rVV10 predicts that InSbTe3 (#36) has a volume of 33.9 A^3/atom. r²SCAN predicts that D019 Fe3Ga (under uniaxial strain of -0.8% in the [0001] direction) has a volume of 12.1 A^3/atom. Experimentally, unstrained Fe3Ga (Pm-3m) has a volume of 12.67 Å³/atom (diffraction).